Calculated properties

With r2SCAN, we obtain for Na5BrCl4 (R-3m, no. 166) a r2SCAN high-frequency relative permittivity of 2.48.

Calculations on BeUO4 (I41/amd) with r2SCAN yield a r2SCAN high-frequency relative permittivity of 7.24.

With r2SCAN, we obtain for cesium dibromochloride (CsBr2Cl) (Pmn2_1, no. 31) a r2SCAN high-frequency relative permittivity of 3.28.

Experimentally, BeSe (F-43m) has an electronic permittivity of 6.1. With r2SCAN, we obtain for zinc-blende beryllium selenide (F-43m, no. 216) a r2SCAN high-frequency relative permittivity of 5.57.

Calculations on IrSi3P3 (P1, no. 1) with r2SCAN yield a r2SCAN high-frequency relative permittivity of 15.39.

With r2SCAN, we obtain for Mg2CaSb2 (P-3m1, no. 164) a r2SCAN high-frequency relative permittivity of 8.89.

With r2SCAN, we obtain for Pb2NaBr5 (C2/c, no. 15) a r2SCAN high-frequency relative permittivity of 4.93.

Calculations on CaSrSi2P4 (I-4, no. 82) with r2SCAN yield a r2SCAN high-frequency relative permittivity of 8.71.